demicheleite-(I) (bismuth sulfoiodide) | rev-vdW-DF2 | a-axis length 8.536 Å | length of lattice vector b 4.175 Å | c lattice constant 10.374 Å; vs experimental value: a = 8.516, b = 4.176, c = 10.264 Å (powder, 300 K, synchrotron XRD, on the paper's own axes)
alpha-Fe2O3 (R-3c) | r²SCANh | theoretical Eg 2.86 eV; vs experimental value: band gap = 2.2 eV (α, pure)
HgCr2S4 (mercury chromium sulfide) (#227) | PBEsol | a-axis length 10.165 Å; vs experimental value: a = 10.237 Å (spinel)
Ba(N3)2 (P21/m) | B3LYP | cell volume per atom 17.1 Å³ per atom
iron aluminate spinel | AM05 | aggregate shear modulus 79.7 GPa | isotropic Young's modulus 211 GPa | Poisson's ratio of a randomly oriented polycrystal 0.320 | elastic modulus C11 266 GPa | elastic modulus C12 159 GPa | elastic modulus C13 159 GPa; vs experimental value: shear modulus = 84.5 GPa (hercynite, spinel, single crystal, 298 K), Poisson's ratio = 0.324 (spinel, 298 K, Hill average from single-crystal constants, ultrasonic pulse), C11 = 266 GPa (hercynite, spinel, single crystal, 298 K), C12 = 182.5 GPa (hercynite, spinel, single crystal, 298 K)
MgFe2O4 (magnesium ferrite) (#74) | PBE+D3 (remark: D3 may have made this false) | site-resolved spin magnetic moment of Fe 3.41 Bohr magnetons; vs experimental value: MgFe2O4 (spinel, Fd-3m): ordered moment = 3.89 μB (for Fe, Fe3+ on tetrahedral A site, 14 mol% Mg on A sites, neutron diffraction)
B2 PdAl (#221) | RPBE | formation energy per atom -0.85 eV atom⁻¹; vs experimental value: PdAl (phase not stated): formation enthalpy = -185 kJ/mol
L21 Ru2VSi | vdW-DF3-opt2 (remark: in its own antiferromagnetic order) | net magnetic moment μ 0.00 μB/atom
ErAu2 (I4/mmm) | MS2 | formation energy per atom -0.87 eV atom⁻¹
CdCl2 (cadmium chloride) (#166) | r²SCAN | formation energy per atom -1.37 eV atom⁻¹; vs experimental value: formation enthalpy = -391 kJ/mol, or -1.35 eV/atom (298 K, thermochemical tables)
Zr2Ga (#140) | PBE0 | net magnetic moment μ 0.00 μB/atom
In(OH)3 (indium hydroxide) (#148) | PBE | cell volume per atom 9.4 Å³ per atom
Fe4O5 (#63) | r²SCAN | binding energy per atom relative to free atoms 5.16 eV atom⁻¹
PdSe (P42/mbc) | r²SCAN+D3 | formation energy per atom -0.38 eV atom⁻¹
A15 Ti3Ir (#223) | rVV10 | a-axis length 5.040 Å; vs experimental value: a = 5.012 Å (experimental value quoted from ICSD 641115)
fluorite cadmium fluoride | PBEsol | theoretical minimum direct energy gap 3.41 eV; vs experimental value: smallest direct gap = 8.4 eV
1T-platinum disulfide (#164) | r²SCAN+rVV10 (remark: the highest of several in any direction) | ωLO(q → 0) 328 cm⁻¹
1T-vanadium diselenide | revTPSS | K0 28 GPa; vs experimental value: bulk modulus = 46.5 GPa (1T trigonal, 300 K, high-pressure powder x-ray diffraction)
La4Cu6MnS10 (#2) | HSE06 | site-resolved spin magnetic moment of Mn 4.44 Bohr magnetons
Ca2Ge (dicalcium germanide) (#62) | AM05 | theoretical Eg 0.18 eV
Li2In2GeS6 (#9) | HSE06 | cell volume per atom 23.2 Å³ per atom; vs experimental value: volume = 22.29 Å³/atom (296 K, diffraction)
half-Heusler MnNiSb (F-43m) | PBE+U | a-axis length 6.048 Å; vs experimental value: a = 5.903 Å (C1b half-Heusler)
rock-salt RbI (Fm-3m) | r²SCAN0 | theoretical minimum direct energy gap 5.84 eV; vs experimental value: band gap = 6.1 eV (rocksalt)
rock-salt potassium hydride | HSE06 | a-axis length 5.675 Å; vs experimental value: a = 5.708 Å (fcc)